* LaPO4 (P6222): PBEsol, at 300 K with vibrations PBEsol volume at 300 K including vibrational effects 16.17 Å³/atom; vs expt.: LaPO4 (P21/c): volume 12.66 Å³/atom (diffraction)
* K₃Ni₆Ge₂P₄ (No. 8): PBEsol, at 300 K with vibrations PBEsol volume at 300 K including vibrational effects 19.53 Å³/atom
* Y₂ZrO₅ (No. 11): PBEsol, at 300 K with vibrations PBEsol volume at 300 K including vibrational effects 13.71 Å³/atom
* AcCu₃Tc₄O₁₂ (No. 204): PBEsol, at 300 K with vibrations PBEsol volume at 300 K including vibrational effects 10.72 Å³/atom
* K2MgF4 (I4/mmm): PBEsol, at 300 K with vibrations PBEsol volume at 300 K including vibrational effects 15.20 Å³/atom
* NaCl-type CsF: PBEsol, at 300 K with vibrations PBEsol volume at 300 K including vibrational effects 27.37 Å³/atom; vs expt.: volume 27.11 Å³/atom (diffraction)
* CsTlHfO3 (Cmcm): PBEsol, at 300 K with vibrations PBEsol volume at 300 K including vibrational effects 22.04 Å³/atom
* Li6Mg4O7 (R-3m): PBEsol, at 300 K with vibrations PBEsol volume at 300 K including vibrational effects 8.77 Å³/atom
* V4O7(OH) (Pm): PBEsol, at 300 K with vibrations PBEsol volume at 300 K including vibrational effects 9.22 Å³/atom
* B2 CsCl: PBEsol, at 300 K with vibrations PBEsol volume at 300 K including vibrational effects 35.31 Å³/atom; vs expt.: volume 35.04 Å³/atom (diffraction)
* zircon-type ScPO₄: PBEsol, at 300 K with vibrations PBEsol volume at 300 K including vibrational effects 10.54 Å³/atom; vs expt.: volume 10.43 Å³/atom (diffraction)
* GdScBe₂Si₂ (No. 187): PBEsol, at 300 K with vibrations PBEsol volume at 300 K including vibrational effects 16.19 Å³/atom
* dolomite-type SrSn(BO₃)₂: PBEsol, at 300 K with vibrations PBEsol volume at 300 K including vibrational effects 11.99 Å³/atom; vs expt.: volume 11.82 Å³/atom (diffraction)
* NaNi₂AlO₆ (No. 12): PBEsol, at 300 K with vibrations PBEsol volume at 300 K including vibrational effects 11.64 Å³/atom
* BeSiO3 (Aem2): PBEsol, at 300 K with vibrations PBEsol volume at 300 K including vibrational effects 10.71 Å³/atom
* LaAgAu (Pnma): PBEsol, at 300 K with vibrations PBEsol volume at 300 K including vibrational effects 23.48 Å³/atom
* ScPtGe (Pnma): PBEsol, at 300 K with vibrations PBEsol volume at 300 K including vibrational effects 17.30 Å³/atom
* YBO₃ (No. 167): PBEsol, at 300 K with vibrations PBEsol volume at 300 K including vibrational effects 11.82 Å³/atom; vs expt.: YBO3 (Cmcm): volume 10.89 Å³/atom (diffraction)
* Hf₆Ti₇B₁₆ (No. 44): PBEsol, at 300 K with vibrations PBEsol volume at 300 K including vibrational effects 10.79 Å³/atom
* BaIn₂O₄ (No. 11): PBEsol, at 300 K with vibrations PBEsol volume at 300 K including vibrational effects 16.42 Å³/atom; vs expt.: BaIn2O4 (P21/c): volume 14.68 Å³/atom (diffraction)
* Y₆NiI₁₀ (No. 2): PBEsol, at 300 K with vibrations PBEsol volume at 300 K including vibrational effects 36.14 Å³/atom; vs expt.: volume 36.06 Å³/atom (293 K, diffraction)
* CsRbGeF₆ (No. 156): PBEsol, at 300 K with vibrations PBEsol volume at 300 K including vibrational effects 17.99 Å³/atom
* LiLuS2 (R-3m): PBEsol, at 300 K with vibrations PBEsol volume at 300 K including vibrational effects 19.13 Å³/atom
* Yb₂AlSi₂ (No. 127): PBEsol, at 300 K with vibrations PBEsol volume at 300 K including vibrational effects 19.65 Å³/atom; vs expt.: volume 19.34 Å³/atom (diffraction)
* chalcopyrite CaGeN₂: PBEsol, at 300 K with vibrations PBEsol volume at 300 K including vibrational effects 13.16 Å³/atom
* β-SbO2 (C2/c): PBEsol, at 300 K with vibrations PBEsol volume at 300 K including vibrational effects 12.98 Å³/atom; vs expt.: volume 12.66 Å³/atom (diffraction)
* LuYH₃ (No. 227): PBEsol, at 300 K with vibrations PBEsol volume at 300 K including vibrational effects 13.17 Å³/atom
* CaMgU₂O₈ (No. 12): PBEsol, at 300 K with vibrations PBEsol volume at 300 K including vibrational effects 13.58 Å³/atom
* Ta₂CAs (No. 194): PBEsol, at 300 K with vibrations PBEsol volume at 300 K including vibrational effects 14.04 Å³/atom
* scheelite-type HfGeO₄: PBEsol, at 300 K with vibrations PBEsol volume at 300 K including vibrational effects 10.37 Å³/atom; vs expt.: volume 10.34 Å³/atom (diffraction)
* Mg₂NCl (No. 166): PBEsol, at 300 K with vibrations PBEsol volume at 300 K including vibrational effects 14.16 Å³/atom
* cubic K₂LiAlF₆: PBEsol, at 300 K with vibrations PBEsol volume at 300 K including vibrational effects 12.51 Å³/atom; vs expt.: volume 12.06 Å³/atom (diffraction)